Computed values

Task: estimate the SevenNet-0 (machine-learned potential) result for rutile vanadium dioxide [P4_2/mnm] (+2.4% biaxial strain parallel to (001)).
Answer: average volume per atom 10.6 A^3/atom
Experiment gives unstrained VO2 (P42/mnm) a volume of 9.77 Å³/atom (diffraction).

Q: What does PET-OMAD-S (machine-learned potential) give for Hg4BeSeTe4 [R3m]?
A: The average volume per atom is 30.9 A^3/atom.

Q: What does PET-OMat-S (machine-learned potential) give for Na2CoGeO4 [P-3m1]?
A: The average volume per atom is 12.9 A^3/atom.
When Na2CoGeO4 (Pc) is measured, the volume is 13.38 Å³/atom (diffraction).

Q: What does DFT (PBE) give for ZrGeSi2O8 [P2/m] (-2% biaxial strain parallel to (100))?
A: The average volume per atom is 9.5 A^3/atom.

Task: estimate the DFT (PBEsol) result for ordered Hf0.25Zr0.5Ti0.25O2 [Pm] (+2.4% [100] uniaxial strain).
Answer: average volume per atom 19.8 A^3/atom

Q: What does LAK give for rock-salt SnTe [Fm-3m]?
A: The average volume per atom is 34.9 A^3/atom.
In the lab, SnTe (Fm-3m) shows a volume of 31.55 Å³/atom (diffraction).

Q: What does Stillinger-Weber (force field) give for Zn6SSe3Te2 [P3m1] (at 4.5 GPa)?
A: The average volume per atom is 23.2 A^3/atom.

Q: What does BLYP give for Zr2HfO6 [I4/mmm]?
A: The average volume per atom is 11.4 A^3/atom.

Q: What does GFN1-xTB (tight binding) give for AlB7N8 [Pmm2] (remark: doubtful: it relaxed to a cell whose proportions differ from the given one's by over 8%)?
A: The average volume per atom is 10.5 A^3/atom.

Task: estimate the CHGNet 0.3.0+D3(BJ) (machine-learned potential) result for AgCoO2 [R-3m] (+0.75% uniaxial strain along [0001]).
Answer: average volume per atom 11.1 A^3/atom

Q: What does revTPSS give for TiZrCN [P4/mmm] (-1.5% [100] uniaxial strain)?
A: The average volume per atom is 11.2 A^3/atom.

Q: What does MACE-MPA-0 (machine-learned potential) give for ordered Sn0.25Ge0.75 [P3m1]?
A: The average volume per atom is 26.2 A^3/atom.

Q: What does DFT (PBE) give for ordered PtGe0.25Si0.75 [Pm] (+1.2% biaxial strain parallel to (100))?
A: The average volume per atom is 15.9 A^3/atom.

Q: What does MACE-MPA-0 (machine-learned potential) give for RbLaMgO3 [Imm2] (at 2 GPa)?
A: The average volume per atom is 16.1 A^3/atom.

Q: What does DFT (PBEsol) give for ordered Mg0.5Zn0.5HfO3 [R3] (+0.5% biaxial strain parallel to (11-20))?
A: The average volume per atom is 11.4 A^3/atom.

Q: What does r2SCAN meta-GGA give for Pb2Hf2N3F3 [Pmmm]?
A: The average volume per atom is 14.8 A^3/atom.

Q: What does PET-OMAD-S (machine-learned potential) give for InCuOTe [Pmm2] (at 1 GPa)?
A: The average volume per atom is 20.0 A^3/atom.

Task: estimate the GFN1-xTB (tight binding) result for ordered Ge0.375Si0.625 [R3m].
Answer: average volume per atom 22.8 A^3/atom

Q: What does MACE-MPA-0 (machine-learned potential) give for ordered PbTe0.5S0.5 [R-3m] (+1% [11-20] uniaxial strain)?
A: The average volume per atom is 31.4 A^3/atom.

Task: estimate the DFT (PBE) result for Pt3PdSi4 [Pm].
Answer: average volume per atom 15.4 A^3/atom

Task: estimate the PET-OMat-S (machine-learned potential) result for TaMn6Al3As3 [P-6m2].
Answer: average volume per atom 14.0 A^3/atom

Q: What does PET-MAD-S 1.6 (machine-learned potential) give for ordered Al0.5In0.5GaO3 [P-3m1]?
A: The average volume per atom is 10.6 A^3/atom.

Q: What does DFT (PBE) give for scandium niobate (ScNbO4) [P-4m2] (at 6 GPa)?
A: The average volume per atom is 10.5 A^3/atom.

Q: What does CHGNet 0.3.0+D3(BJ) (machine-learned potential) give for Ca2TiSnO6 [P4/mmm]?
A: The average volume per atom is 12.4 A^3/atom.